[DFT-r2SCAN] ScNiGa5 (space group P4/mmm): V/N = 16 A^3/atom
[PET-OMat-S+D3(BJ) (machine-learned potential)] trigonal ordered Cd0.5Mg0.5Se (space group P3m1): V/N = 27 A^3/atom
[DFT-r2SCAN] HfWTi3C5 (space group R3m), at 4 GPa: V/N = 11 A^3/atom
[PET-OMat-S (machine-learned potential)] β-MoB2 (space group R-3m): V/N = 9 A^3/atom [experiment: MoB2 (P6/mmm): volume 8.14 Å³/atom (diffraction)]
[MACE-MPA-0 (machine-learned potential)] NaCl-type indium(III) antimonide, under 1 GPa pressure: V/N = 28 A^3/atom [experiment: InSb (F-43m) at ambient pressure: volume 33.98 Å³/atom (diffraction)]
[DFT-PBEsol] trigonal MgPd3Cu2 (space group P-3m1), biaxial ε_∥ = +4.5%, (10-10) plane: V/N = 14 A^3/atom
[DFT-PBEsol] cubic Ir7In (space group Fm-3m): V/N = 15 A^3/atom
[r²SCAN-L] tetragonal Y2IrZn (space group P4/mmm): V/N = 21 A^3/atom
[MACE-MPA-0 (machine-learned potential)] orthorhombic Mn5Pt (space group Cmmm): V/N = 13 A^3/atom
[Stillinger-Weber (force field)] rhombohedral ordered Zn0.5Cd0.5Se (space group R3m): V/N = 25 A^3/atom
[DFT-r2SCAN] tetragonal Ti2FeIr2CuGa2 (space group P-4m2), biaxial ε_∥ = -1%, (001) plane (remark: doubtful): V/N = 14 A^3/atom
[PET-OMat-S (machine-learned potential)] monoclinic ordered Mn8Sn0.5Ge0.5 (space group C2/m): V/N = 12 A^3/atom
[HSE12] monoclinic AgCu2In5 (space group Cm), biaxial ε_∥ = -0.8%, (001) plane: V/N = 21 A^3/atom
[MACE-MPA-0 (machine-learned potential)] Pd3Ge4 (space group C2/m): V/N = 18 A^3/atom
[DFT-r2SCAN] trigonal CoAg4Cu3 (space group P3m1), biaxial ε_∥ = +0.75%, (10-10) plane: V/N = 15 A^3/atom
[MACE-MPA-0 (machine-learned potential)] orthorhombic Ga5NPAs3 (space group Imm2): V/N = 20 A^3/atom
[DFT-r2SCAN] tetragonal Nb8Cu (space group I4/mmm): V/N = 17 A^3/atom
[DFT-r2SCAN] tetragonal ScIrRuB2 (space group I-4m2): V/N = 12 A^3/atom
[PET-MAD-S 1.6 (machine-learned potential)] monoclinic ZrTiGeSi3 (space group C2), uniaxial [001] strain of +1.2%: V/N = 16 A^3/atom
[DFT-PBEsol] Al2SSe2 (space group I41md): V/N = 27 A^3/atom
[DFT-r2SCAN] monoclinic Y4In2O (space group P2_1/m): V/N = 26 A^3/atom
[DFT-r2SCAN] HfWO5 (space group Pm): V/N = 14 A^3/atom
[r²SCAN+SOC] orthorhombic Sn5C4O (space group Immm), biaxial ε_∥ = +3%, (001) plane: V/N = 14 A^3/atom
[DFT-r2SCAN] VGeO4 (space group Pmmn): V/N = 10 A^3/atom